Simulation summary

HSE06 gives the (100) surface of Al2CO [Ima2] (7.9 Å film) a theoretical bandgap of 1.15 eV.
HSE06 gives Cs4 S2 Sn1 Te2 [Cmm2, orthorhombic] a theoretical bandgap of 2.46 eV.
HSE06@PBE gives Li8SO3 [Pm-3m] a theoretical bandgap of 4.69 eV.
HSE06@PBE predicts that a (1 1 0) slab of Nowotny–Juza LiZnN (d_slab = 8.6 Å) has a theoretical bandgap of 1.65 eV. Experiment gives bulk LiZnN (F-43m) a band gap of 1.91 eV (at an unstated temperature).